Q: What does r2SCAN+D3 give for Na2ZnSn2S6 [Fdd2]?
A: The ΔH_f is -0.86 eV per atom.

Q: What does GGA-PBE give for CsSmGeSe4 [P212121]?
A: The average volume per atom is 33.2 A^3/atom.
As measured, CsSmGeSe4 (P212121) has a volume of 31.04 Å³/atom (298 K, diffraction).

Task: estimate the MS2 result for B1 In2 O12 P3 [No. 176].
Answer: theoretical minimum direct band gap 4.37 eV

Q: What does GGA-PBEsol give for sulvanite Cu3NbS4 [P-43m]?
A: The ΔH_f is -0.62 eV per atom.

Task: estimate the LC-ωPBE result for I3 K1 O13 V2 [No. 46] (structure from r2SCAN relaxation).
Answer: theoretical band-gap energy 7.89 eV

Task: estimate the HISS result for BaSn2S5 [Pccn] (on the r2SCAN+rVV10 structure).
Answer: theoretical band-gap energy 2.92 eV
Experiment gives BaSn2S5 (orthorhombic) a band gap of 2.35 eV (single crystal, approximate value).

Task: estimate the HSE06+D3 result for Ti3SiC2 [P63/mmc].
Answer: magnetization M 0.00 μB per atom

Q: What does LAK give for NdB6 [Pm-3m]?
A: The bulk modulus is 180 GPa.
As measured, NdB6 (Pm-3m) has a bulk modulus of 205 GPa (200 K, from elastic constants).